With r2SCAN meta-GGA, we obtain for tetragonal K3 La1 Sb2 (I-42d, no. 122) a formation energy of -0.81 eV/atom.
Calculations on KBaAg4 (P6/mmm) with r2SCAN meta-GGA yield a theoretical density of 5.68 g/cm³, a signed distance to the hull of all other phases (positive above) of 61 meV/atom, a cohesion energy of 2.49 eV/atom and a total DOS at the Fermi energy of 0.28 per eV per atom.
With r²SCAN+U, we obtain for rhombohedral Li3 Ni5 O8 (R-3m, no. 166) a theoretical density of 5.33 g/cm³, a signed distance to the hull of all other phases (positive above) of 28 meV/atom and a total DOS at the Fermi energy of 0.42 per eV per atom.
Calculations on monoclinic BaTeO₃ (barium tellurite) (P2₁/m, no. 11) with PBE0 yield a computed VBM–CBM gap of 4.61 eV. As measured, it has an optical gap of 3.8 eV (from a Tauc plot for direct transitions, at an unstated temperature, by diffuse reflectance, on a powder).
Calculations on trigonal Cl6 Th1 Tl2 (P-3m1, no. 164) with DFT (PBE) yield a formation energy of -1.72 eV/atom.
With r²SCAN+U+rVV10, we obtain for triclinic KMnF₄ (potassium tetrafluoromanganate(III)) (P-1, no. 2) an atomic volume of 13.9 Å3/atom. Experimentally, KMnF4 (P21/c) has a volume of 14.15 Å³/atom (293 K, diffraction).
Calculations on orthorhombic Fe2 N4 Na3 (Pnma, no. 62) (double counting: following, kelvin: 600) with PBEsol+DMFT at 600 K yield a proportion of states on the magnetic ions at the poorer edge of the DMFT band gap, defined as 0 if the gap is absent or set by a broad band of 0.0 % and a DMFT lasting moment m averaged over the Fe sites of 0.5 μ_B.
With r2SCAN meta-GGA, we obtain for L12 Fe3Ga (Pm-3m) a shear modulus μ of 62 GPa and an elastic modulus of 166 GPa.
Calculations on rhombohedral As1 Cl1 Cu1 (R-3m, no. 166) with r2SCAN meta-GGA yield a theoretical density of 4.48 g/cm³, a signed distance to the hull of all other phases (positive above) of -24 meV/atom and a cohesion energy of 3.13 eV/atom.
With r²SCAN+rVV10, we obtain for monoclinic Hg7 Pb5 Pt2 Rh4 (Cm, no. 8) a shear modulus μ of 33 GPa and an elastic modulus of 88 GPa.
Calculations on monoclinic Co2 Nb4 O13 (C2/m, no. 12) (ISPIN = 1) with r²SCAN+U yield a theoretical density of 4.86 g/cm³.
Calculations on hexagonal Ag1 C2 Rb1 (P-6m2, no. 187) with r2SCAN meta-GGA yield a computed VBM–CBM gap of 3.15 eV.
Calculations on LiNi2NbO6 (R3) with r2SCAN meta-GGA yield a computed VBM–CBM gap of 1.25 eV.
With r2SCAN meta-GGA, we obtain for CsZnAlSb2 (I-4m2) an atomic volume of 31.5 Å3/atom.
With r2SCAN meta-GGA, we obtain for orthorhombic perovskite CaCoO3 (Pnma) an atomic volume of 10.5 Å3/atom.
Calculations on Cs2CuFeCl6 (Imm2) with r2SCAN meta-GGA yield a computed VBM–CBM gap of 0.49 eV.